{"formula": "Au5Ga3", "sg": "P4/mmm", "xc": "r2SCAN-L", "remark": "doubtful: it includes the strain energy of another functional's geometry", "E_form [eV/atom]": -0.06}
{"formula": "AsS", "sg": "C2/c", "xc": "PET-OMat-S (machine-learned potential)", "remark": "doubtful: it includes the strain energy of another functional's geometry", "E_form [eV/atom]": -0.10, "experimental value": "formation enthalpy = -134.7 kJ/mol for As4S4 (298.15 K, fluorine bomb calorimetry)"}
{"formula": "BaPd2O4", "sg": "#11", "xc": "HSE", "remark": "doubtful: two programs disagree under PBEsol", "E_form [eV/atom]": -1.14}
{"formula": "MoAl5", "sg": "R32", "xc": "LDA", "E_form [eV/atom]": -0.24}
{"formula": "Co3NiGe4", "sg": "#12", "xc": "LDA", "remark": "doubtful: it includes the strain energy of another functional's geometry", "E_form [eV/atom]": -0.34}
{"formula": "Ti5Mo4Ir", "sg": "P4/mmm", "xc": "HSE", "E_form [eV/atom]": -0.22}
{"formula": "MgNi2Al", "sg": "P4/mmm", "xc": "SevenNet-l3i5 (machine-learned potential)", "E_form [eV/atom]": -0.48}
{"formula": "Ba4Pd", "sg": "#221", "xc": "r²SCAN", "E_form [eV/atom]": -0.25}
{"formula": "Lu2Ge2Te7", "sg": "#12", "xc": "r²SCAN", "E_form [eV/atom]": -0.50}
{"formula": "Mg2PbCl6", "sg": "#162", "xc": "GGA-PBEsol", "E_form [eV/atom]": -1.68}
{"formula": "Sr2HfNbS6", "sg": "#123", "xc": "HSE", "remark": "doubtful: it includes the strain energy of another functional's geometry", "E_form [eV/atom]": -1.62}
{"formula": "K2LiRhF6", "sg": "#225", "xc": "r²SCAN", "E_form [eV/atom]": -2.70}
{"formula": "Cr8Ni", "sg": "#139", "xc": "GGA-PBEsol", "E_form [eV/atom]": 0.10}
{"formula": "Ta2NbRe4", "sg": "#12", "xc": "vdW-DF2", "E_form [eV/atom]": -0.19}
{"formula": "MnAl2SnO6", "sg": "#146", "xc": "GGA-PBEsol", "E_form [eV/atom]": -2.27}
{"formula": "Al3In2P2Sb3", "sg": "#8", "xc": "r2SCAN+D3(BJ)", "remark": "doubtful: it includes the strain energy of another functional's geometry", "E_form [eV/atom]": -0.31}
{"formula": "Zr3NbMg2C2", "sg": "P-6m2", "xc": "r2SCAN+SOC", "E_form [eV/atom]": -0.51}
{"formula": "CuGaSeTe", "sg": "#160", "xc": "GGA-PBEsol", "E_form [eV/atom]": -0.27}
{"formula": "Fe3Rh4Si", "sg": "I4/mmm", "xc": "HSE", "E_form [eV/atom]": -0.66}
{"formula": "Rb3PoF", "sg": "#221", "xc": "GGA-PBEsol", "E_form [eV/atom]": -1.63}
{"formula": "Pb3HgZnS5", "sg": "#160", "xc": "mBEEF", "remark": "doubtful: it includes the strain energy of another functional's geometry", "E_form [eV/atom]": -0.41}
{"formula": "LaLuBi2", "sg": "P4/mmm", "xc": "HSE", "remark": "doubtful: it includes the strain energy of another functional's geometry", "E_form [eV/atom]": -1.08}
{"formula": "MgTiIrAl", "sg": "F-43m", "xc": "GGA-PBEsol", "E_form [eV/atom]": -0.63}
{"formula": "ordered Sn0.0625Ge0.875Si0.0625", "sg": "#160", "xc": "PET-MAD-S 1.6 (machine-learned potential)", "E_form [eV/atom]": 0.02}